DFT results

| Formula | Symmetry | Case | Method | Remark | Result | lab value |
|---|---|---|---|---|---|---|
| Li2SbNbO6 | R-3 | uniaxially strained by -1% along [11-20] | r2SCAN | doubtful | mean electron mass 0.73 m_e | - |
| SnPbS3 | R3m | - | PET-OMat-S (machine-learned potential) | - | volume 27.5 Å³/atom | - |
| vacancy-ordered double perovskite Cs2SnCl6 | Fm-3m | - | MACE-MPA-0+D3(BJ) (machine-learned potential) | - | volume 31.2 Å³/atom | volume = 30.97 Å³/atom (diffraction) |
| SnSiO4 | P2 | +2% biaxial strain in the (001) plane | PET-MAD-S 1.6+D3(BJ) (machine-learned potential) | - | volume 15.0 Å³/atom | - |
| Hf2ZrTiO8 | P2 | +2% biaxial strain in the (001) plane | PBEsol | - | computed band gap 2.79 eV | - |
| SnGeSi2O8 | P1 | +1.2% (001) biaxial strain | PBEsol | - | longest distance from O to its first shell of neighbours 1.962 Å; strain normal to the (001) plane -0.227 % | - |
| AlScO3 | Cm | uniaxially strained by -0.8% along [100] | PBEsol | - | volume 10.6 Å³/atom | unstrained AlScO3 (Pnma): volume = 9.30 Å³/atom (diffraction) |
| pyrochlore Ta2Cd2O7 | - | - | PBEsol | - | shear modulus (Hill average) 87.10 GPa; Young's modulus (Hill average) 222.7 GPa; elastic constant C11 274.3 GPa; elastic constant C12 113.7 GPa; elastic constant C44 91.95 GPa | - |